Calculations on LiV2O5 (C2/m) with r²SCAN+U yield a volume of 12.7 Å³/atom. Experimentally, LiV2O5 (Cmcm) has a volume of 12.53 Å³/atom (diffraction).
Calculations on Pb₂WO₅ (C2/m, no. 12) with r2SCAN yield a volume of 17.6 Å³/atom.
Calculations on colquiriite-type LiCaFeF₆ with r2SCAN yield a volume of 12.3 Å³/atom.
Calculations on MnMoCl₆ (R3̄, no. 148) with r²SCAN+rVV10 yield a volume of 22.1 Å³/atom.
Calculations on Cs₂ThUO₆ (Fm3̄m, no. 225) with r2SCAN yield a volume of 17.8 Å³/atom.
Calculations on Rb₅AgSe₃ (P6₃/mmc, no. 194) with r2SCAN yield a volume of 43.8 Å³/atom.
Calculations on NaMnH₃ (R3̄m, no. 166) with r2SCAN yield a volume of 11.1 Å³/atom.
With r2SCAN, we obtain for Mo₃ReSi₈ (P4/mmm, no. 123) a volume of 13.2 Å³/atom.
Calculations on rock-salt SrTe (Fm3̄m, no. 225) with PBE yield a volume of 37.9 Å³/atom.
With r²SCAN+U, we obtain for Co₃Sb₂O₆ (I4̄3m, no. 217) a volume of 17.1 Å³/atom.
Calculations on NaHgTl₂ (P4/mmm, no. 123) with r2SCAN yield a volume of 26.9 Å³/atom.
With r2SCAN, we obtain for SrCdBi₂ (I4/mmm, no. 139) a volume of 31.8 Å³/atom.
With r2SCAN, we obtain for Rb2Sn(BO3)2 (R-3m) a volume of 13.6 Å³/atom.
Calculations on NaMgAs (P4/nmm, no. 129) with HSEsol yield a volume of 22.6 Å³/atom. Experimentally, it has a volume of 23.26 Å³/atom (diffraction).
With r2SCAN, we obtain for Na2PbTiO4 (P4/nmm) a volume of 15.8 Å³/atom.
Calculations on MnFe₃B (Pbcm, no. 57) with r2SCAN yield a volume of 10.8 Å³/atom.
With PBE, we obtain for Cs₂Tl₂Bi (Cmce, no. 64) a volume of 53.7 Å³/atom.
Calculations on ScBe₂ (Fd3̄m, no. 227) with PBE yield a volume of 12.9 Å³/atom.
With PBE, we obtain for La₂Be₂O₄Te (C222, no. 21) a volume of 15.5 Å³/atom.
Calculations on WMoRe2B2 (Fmm2) with r2SCAN yield a volume of 11.8 Å³/atom.
With r2SCAN, we obtain for K₃TlO₃ (P2₁/c, no. 14) a volume of 19.8 Å³/atom.
With r2SCAN, we obtain for TiMnH4 (P4/mmm) a volume of 6.9 Å³/atom.
Calculations on Fe₂OsAs₆ (Pnnm, no. 58) with r2SCAN yield a volume of 15.8 Å³/atom.
With r2SCAN, we obtain for NaGdTe₂ (R3̄m, no. 166) a volume of 32.3 Å³/atom.
Calculations on CaCr2O4 (Pmmn) with r²SCAN+rVV10 yield a volume of 11.5 Å³/atom. Measurements on CaCr2O4 (Pmmn) find a volume of 11.79 Å³/atom (diffraction).
With r²SCAN+rVV10, we obtain for Bi₃O₄Br (P4/mmm, no. 123) a volume of 17.8 Å³/atom. As measured, Bi3O4Br (Pnna) has a volume of 19.23 Å³/atom (diffraction).
With r2SCAN, we obtain for EuIrGe (Pnma, no. 62) a volume of 19.7 Å³/atom.
Calculations on Ba₂AsH (P4/nmm, no. 129) with r²SCAN+rVV10 yield a volume of 28.3 Å³/atom.
With r²SCAN+U, we obtain for Ba2V3HP6O22 (P-1) a volume of 12.8 Å³/atom.
With r2SCAN, we obtain for BaP₂O₆ (Pc, no. 7) a volume of 15.1 Å³/atom. As measured, BaP2O6 (P212121) has a volume of 13.95 Å³/atom (293 K, diffraction).
Calculations on Cs₃I₂Cl₃ (P4/mmm, no. 123) with r2SCAN yield a volume of 46.9 Å³/atom.
With r2SCAN, we obtain for Rh3TlPbS2 (R-3m) a volume of 19.0 Å³/atom.